Compound; Symmetry; System; Theory; Remark; Result; experiment
PbSnO2; P4mm, no. 99; -; rev-vdW-DF2; -; "elastic stiffness c33 28.95 GPa; elastic stiffness c44 23.13 GPa; VRH Poisson's ratio 0.268"; -
AgAuS; Fddd, no. 70; (001) in-plane biaxial strain of -2.4%; PET-OMat-S (machine-learned potential); -; volume per atom 21.4 Å³ per atom; -
ScTaO4; Cmc21; +2% biaxial strain in the (001) plane; SevenNet-l3i5 (machine-learned potential); -; "strain energy 9.652 meV/atom; average in-plane normal stress (+ tensile, − compressive) 5.823 GPa"; -
gadolinium orthotantalate (GdTaO4); P2/c, no. 13; (100) in-plane biaxial strain of +1.5%; PBEsol; -; volume per atom 12.7 Å³ per atom; unstrained GdTaO4 (P2/c): volume = 12.61 Å³/atom (diffraction)
HfWO5; I4mm, no. 107; -; LDA; -; volume per atom 18.8 Å³ per atom; -
BaSrHf2O6; Cmmm, no. 65; -; r2SCAN; -; volume per atom 14.2 Å³ per atom; -
Fe3CoPtNi; P3m1, no. 156; -; r2SCAN; -; net magnetization 1.83 μ_B/atom; -
vanadium oxyphosphate (VPO5); C2/m, no. 12; +3% [010]/[100] shear strain; HSE06; -; calculated band gap 3.28 eV; -
ordered CdS0.125Se0.875; Pm, no. 6; +6.75% [100]/[001] shear strain; HSE06@PBE; -; calculated minimum direct band gap 1.395 eV; -
LiBiSe3; R-3c, no. 167; -; PBEsol; -; heat of formation -0.29 eV/atom; -
In3AsSb2; Cm, no. 8; Cm site ordering; SevenNet-l3i5 (machine-learned potential); -; energy relative to the Imm2 ordering 0.000 meV/atom; -
rock-salt PbTe; Fm-3m; at 0.5 GPa; GFN1-xTB (tight binding); -; volume per atom 30.1 Å³ per atom; PbTe (Fm-3m) at ambient pressure: volume = 29.18 Å³/atom (diffraction)
Hg4ZnSe5; I-4m2; -; Stillinger-Weber (force field); -; volume per atom 27.0 Å³ per atom; -
Hf4Ir7Co; C2/m, no. 12; -; PET-OMat-S (machine-learned potential); -; heat of formation -0.65 eV/atom; -
WMoS3Te; P3m1, no. 156; -; LDA; doubtful: it includes the strain energy of another functional's geometry; heat of formation -0.76 eV/atom; -
ordered W0.5Mo0.5Te2; -; nanosheet; PBE; -; ionization potential 4.74 eV; -